Hf4TeO10 (P-1, no. 2); r2SCAN; magnetic moment: 0.00 μB per atom
Sn5Ni4CoZr3Sc2 (C2, no. 5); r2SCAN; volume: 19.3 Å³ per atom
GaZn3Ir4(211) surface (Im-3m, no. 229); r2SCAN; work function: 4.88 eV
SbTe2F6 (P-1, no. 2); r2SCAN+rVV10; shear modulus: 7 GPa; Young's modulus: 18 GPa
PtGa3Te (R-3m); r2SCAN+D4; volume: 22.0 Å³ per atom
CaCd2ZnO4 (R-3m); r2SCAN; calculated band gap: 1.37 eV
MoCa3O6 (R-3, no. 148); a learned potential, on slabs that it relaxed and DFT didn't; mean surface energy of the equilibrium shape, from slabs that a learned potential relaxed and DFT didn't: 1.08 J/m²; share of the equilibrium shape on its main form of face, from slabs that a learned potential relaxed and DFT didn't: 38 %; flatness of the equilibrium shape, from slabs that a learned potential relaxed and DFT didn't: 1; elongation of the equilibrium shape, from slabs that a learned potential relaxed and DFT didn't: 1.01; sphericity of the equilibrium shape, from slabs that a learned potential relaxed and DFT didn't: 0.95
PdSbO4 (P21212, no. 18); r2SCAN; bulk modulus: 192 GPa
Sn2W8Ta14Cs3Sb4 (C2/m, no. 12); r2SCAN+rVV10; mean surface energy of the equilibrium shape: 0.36 J/m²; share of the equilibrium shape on its main form of face: 87 %; sphericity of the equilibrium shape: 0.39
double perovskite TiMgLa2O6; r2SCAN+U; magnetic moment: 0.00 μB per atom
Pd2MgNd2 (P4/mbm, no. 127), face: (0 0 1); a learned potential, on slabs that it relaxed and DFT didn't; mean surface energy of the equilibrium shape, from slabs that a learned potential relaxed and DFT didn't: 1.22 J/m²; share of the equilibrium shape on its main form of face, from slabs that a learned potential relaxed and DFT didn't: 35 %; flatness of the equilibrium shape, from slabs that a learned potential relaxed and DFT didn't: 1; elongation of the equilibrium shape, from slabs that a learned potential relaxed and DFT didn't: 1.02; sphericity of the equilibrium shape, from slabs that a learned potential relaxed and DFT didn't: 0.96; share of the equilibrium shape on {001}, from slabs that a learned potential relaxed and DFT didn't: 2 %
Ag3Si5As6 (I-43m, no. 217); r2SCAN+rVV10; bulk modulus: 73 GPa
HfVO4 (C2/m); r2SCAN; formation energy: -3.14 eV per atom
Ga3Zn5Th8Si10 (P3m1, no. 156); r2SCAN; calculated band gap: 0.00 eV
AlCuTe2 (Pna21, no. 33); HSE06; calculated least direct gap: 2.28 eV; vs measured: AlCuTe2 (I-42d): band gap = 2.06 eV
Fe16CdGe7O32 (Cm, no. 8); r2SCAN+U (remark: the magnetic order is undecided); largest atomic moment: 3.89 μB; magnetisation: 0.65 T; lead of parallel spins over the best other order: -12 meV per magnetic atom
NaSr2SO9SeH (P3121, no. 152); r2SCAN; formation energy: -1.96 eV per atom
SbAs3O6 (P212121, no. 19); Slack's formula on r2SCAN+rVV10's elastic constants; lattice thermal conductivity at 300 K by Slack's formula: 1.2 W/(m K)
Zr2KN3 (R3m, no. 160); r2SCAN; magnetic moment: 0.00 μB per atom
Nb2NaKTe4 (Pnnm, no. 58); HSE06; calculated band gap: 0.88 eV
Mg5RhPd5Pb (I-4m2); r2SCAN; shear modulus: 39 GPa; Young's modulus: 104 GPa
Sc2TiAl6 (I41/amd), (116) surface; r2SCAN; work function: 4.24 eV
IrMnHf2 (Amm2, no. 38); r2SCAN; magnetic moment: 0.74 μB per atom
fergusonite LuNbO4 (C2/c), neutral O vacancy, O-rich; r2SCAN; formation energy: 6.08 eV